{"formula": "hcp Ir", "sg": "P63/mmc", "case": "+2.4% biaxial strain in the (11-20) plane", "observed": "unstrained Ir (Fm-3m): volume = 14.15 Å³/atom (diffraction)", "xc": "DFT (PBEsol)", "volume per atom [Å³ per atom]": 14.6}
{"formula": "La3 Ru1 Zn2", "sg": "#123", "case": "under biaxial strain of -1.6% in the (001) plane", "xc": "MACE-MPA-0 (machine-learned potential)", "strain energy Es [meV/atom]": 1.731, "avg. in-plane stress (+ = tension) [GPa]": -0.666}
{"formula": "Fe1 Pd3 Zn2", "sg": "#123", "xc": "r2SCAN+SOC", "DOS within ~0.2 eV of EF [states/eV per atom]": 0.467, "maximum spin magnetic moment on a single atom [μB]": 3.334, "largest single-atom μ_orb (magnitude) [μB]": 0.071}
{"formula": "NbRuRhAl", "sg": "P4mm", "xc": "r2SCAN meta-GGA", "lattice parameter a [Å]": 3.007, "c [Å]": 6.434, "crystal density [g/cm3]": 9.246, "average nearest-neighbor distance [Å]": 2.613}
{"formula": "tetragonal SrHfO₃", "sg": "#140", "observed": "SrHfO3 (cubic perovskite, Pm-3m): band gap = 6.1 eV", "xc": "optB88-vdW", "theoretical band gap Eg [eV]": 4.14}
{"formula": "Zn3Al2Se6", "sg": "R3", "xc": "SevenNet-0 (machine-learned potential)", "volume per atom [Å³ per atom]": 24.7}
{"formula": "Mo1 Se3 Te1 Zr1", "sg": "#156", "xc": "TM", "remark": "doubtful: it includes the strain energy of another functional's geometry", "E_f [eV per atom]": -0.85}
{"formula": "Na4BrCl3", "sg": "Amm2", "case": "on the lattice of Ag4BrCl3", "xc": "HSE06+BSE", "binding energy of the lowest zero-momentum exciton [eV]": 1.157, "optical gap (lowest bright exciton) [eV]": 4.678, "n_BSE(589 nm)": 1.682}
{"formula": "wurtzite ZnTe", "case": "+2.4% biaxial strain parallel to (10-10), zero out-of-plane strain", "xc": "rev-vdW-DF2", "strain energy Es [meV/atom]": 10.84, "avg. in-plane stress (+ = tension) [GPa]": 2.312}
{"formula": "SrCaAg4S4", "sg": "C2/m", "xc": "DFT (PBEsol)", "volume per atom [Å³ per atom]": 20.6}
{"formula": "Cu2 Ti1 Zr1", "sg": "#99", "case": "cell parameters taken from HfZrCu₂", "xc": "r2SCAN meta-GGA", "remark": "without LO-TO splitting", "highest optical phonon frequency at Γ [cm^-1]": 241}
{"formula": "Al4 Ba2 Ga3 In1 Sr2", "sg": "#107", "xc": "rev-vdW-DF2", "theoretical band gap Eg [eV]": 0.00}